Simulation summary

According to HSE06, AgCu₂VSe₄ (P-42m, no. 111) has a calculated electronic band gap of 1.60 eV.

At the HSE06 level, La₆AgAuO₁₂ (C2/m, no. 12) (-1.5% biaxial strain in the (001) plane) shows an average volume per atom of 15.2 Å^3/atom.

At the optPBE-vdW level, CO2 (C2/c) shows an average volume per atom of 15.7 Å^3/atom. Measurements on CO2 (Pa-3) find a volume of 14.82 Å³/atom (150 K, diffraction).

At the MS0 level, Mo₂ZnN (P6₃/mmc, no. 194) shows a formation enthalpy of -0.06 eV atom⁻¹.

At the AK13 level, Cu3NbSe4 (I-42m) shows a calculated lowest direct band-gap energy E_dir of 0.395 eV. When Cu3NbSe4 (P-43m) is measured, the smallest direct gap is 2.45 eV (powder, optical absorption).

At the M06-SX level, KAg₃HfTe₄ (P-43m, no. 215) shows a calculated electronic band gap of 2.31 eV.

According to TM, BeCu₂GeS₄ (Aem2, no. 39) (remark: doubtful: it includes the strain energy of another functional's geometry) has a formation enthalpy of -0.49 eV atom⁻¹.

According to PBEsol+SOC, Ir₂Ni (P-3m1, no. 164) has a density of states within about 0.2 eV of the Fermi energy of 1.330 states/eV per atom and an average Fermi velocity of 3.627 10⁵ m/s.